Computed values

cubic Rb3I (Pm-3m) was studied in rev-vdW-DF2, where its volume equals 95.2 Å³/atom. Within DFT-HSE06, rhombohedral CsCu2P (R-3m) is found to have a volume of 29.3 Å³/atom. monoclinic CaNH (P2_1/m) was studied in DFT-PBE, where its volume equals 11.6 Å³/atom. orthorhombic BaSrPtH6 (Pcca) was studied in DFT-r2SCAN, where its volume equals 13.2 Å³/atom. Within r²SCAN+rVV10, orthorhombic BaSc2Se4 (Cmcm) is found to have a volume of 25.6 Å³/atom. Fe2OsAs6 (Pnnm) was studied in DFT-r2SCAN, where its volume equals 15.8 Å³/atom. Within r²SCAN+rVV10, tetragonal LiCuS (P4_2/mmc) is found to have a volume of 16.9 Å³/atom. Tl2ThF6 (P-62m) was studied in DFT-r2SCAN, where its volume equals 17.4 Å³/atom. Within DFT-r2SCAN, trigonal FeCoSi (P3m1) is found to have a volume of 10.7 Å³/atom. cubic Mn3CoSi (P2_13) was studied in r²SCAN+rVV10, where its volume equals 12.2 Å³/atom. rhombohedral LaNi8 (R-3m) was studied in DFT-r2SCAN, where its volume equals 13.1 Å³/atom. orthorhombic YPdZn2 (Cmcm) was studied in DFT-r2SCAN, where its volume equals 18.1 Å³/atom. hexagonal NbHS2 (P6_3/mmc) was studied in r²SCAN+rVV10, where its volume equals 15.2 Å³/atom. rhombohedral Pb3(PO4)2 (R-3m) was studied in DFT-PBE, where its volume equals 14.2 Å³/atom. As measured, Pb3(PO4)2 (C2/c) has a volume of 13.91 Å³/atom (298 K, diffraction). orthorhombic Hf2Nb2O9 (Ima2) was studied in r²SCAN+rVV10, where its volume equals 10.3 Å³/atom. Within r²SCAN+U+rVV10, cubic Cs2MnVI6 (Fm-3m) is found to have a volume of 38.4 Å³/atom. monoclinic Li5Mn4N6 (Cm) was studied in DFT-r2SCAN, where its volume equals 8.7 Å³/atom. Within r²SCAN+rVV10, triclinic Ta2SeI6 (P-1) is found to have a volume of 35.9 Å³/atom. Within r²SCAN+U, hexagonal BaMnO3 (P6_3cm) is found to have a volume of 13.8 Å³/atom. In experiments on it, the volume is 13.46 Å³/atom (diffraction). Within r²SCAN+rVV10, Tl3BO3 (P63/m) is found to have a volume of 19.3 Å³/atom. Measurements on it find a volume of 20.09 Å³/atom (diffraction). monoclinic BaBiTeS2 (C2) was studied in r²SCAN+rVV10, where its volume equals 30.5 Å³/atom. Within r²SCAN+rVV10, KLaAg2Te4 (I4mm) is found to have a volume of 29.3 Å³/atom. ErV2Ga4 (I4/mmm) was studied in DFT-PBE, where its volume equals 16.3 Å³/atom. When it is measured, the volume is 16.22 Å³/atom (diffraction). YbZnPb (P63mc) was studied in DFT-r2SCAN, where its volume equals 24.1 Å³/atom.